DFT results

| compound | symmetry | case | method | remark | result | experimental value |
|---|---|---|---|---|---|---|
| K₅As₄ | I4₁/a, No. 88 | - | r2SCAN+rVV10 | - | calculated bandgap energy 0.05 eV | - |
| SnO(SeO₄) | C2/c, No. 15 | - | r2SCAN+rVV10 | - | magnetic moment 0.00 μB/atom | - |
| TaGe₂ | Pnma, No. 62 | - | DFT (LDA) | - | atomic volume 16.2 Å³ per atom | TaGe2 (P6222): volume 15.79 Å³/atom (diffraction) |
| Sn₂GeO₆ | P4₂/mnm, No. 136 | gap: HSE06, wavelength: 589, thickness: 500 | r2SCAN with independent particles and HSE06's gap, where absorption reaches 1 per μm | 0.76 eV above the gap | threshold energy hν for an absorption coefficient of 1 per micron 3.70 eV | - |
| MoTe | P6₃/m, No. 176 | - | DFT (LDA) | - | elastic shear modulus 8 GPa; Young's modulus E 20 GPa | - |
| (101̄1)-oriented Cu₃Be₈Al surface | R3m, No. 160 | - | DFT-r2SCAN | - | surface energy 2.06 J/m2 | - |
| Zr₉SiAs₈ | R3̄, No. 148 | - | DFT-r2SCAN | - | bulk modulus K 122 GPa | - |
| Cu16CdZn7Si7PoTe32 | Cm | - | HSEsol | - | magnetic moment 0.00 μB/atom | - |
| MgCuAl₂GeAs₃S₂ | C222, No. 21 | - | DFT-HSE06 | - | calculated bandgap energy 1.37 eV | - |
| GeTe | P3m1 | - | rev-vdW-DF2 | - | magnetic moment 0.00 μB/atom | - |
| (010)-oriented ScCrTa₂O₈ surface | Imm2, No. 44 | - | DFT-r2SCAN | - | ionization energy 6.49 eV | - |
| (101)-oriented Li₅SbTe surface | P4/mmm, No. 123 | - | r2SCAN+rVV10 | - | ionization energy 3.48 eV | - |
| BiGeBO₅ | P3₁, No. 144 | - | a fit to the RPA's screening (on r2SCAN's bands) | - | screening wavenumber 1.37 Å⁻¹ | - |
| Mn₆Fe₄Ge₅Si | P1, No. 1 | - | DFT-r2SCAN | - | magnetic moment 1.74 μB/atom | - |
| (001)-oriented Sr₄Ti₄CN₇ surface | P4̄2m, No. 111 | - | RPBE | - | nitrogen adsorption energy calculated with the RPBE functional 0.93 eV | - |
| (101̄)-oriented PbTi₃O₇ surface | C2/c, No. 15 | - | DFT-r2SCAN | - | surface energy 0.73 J/m2 | - |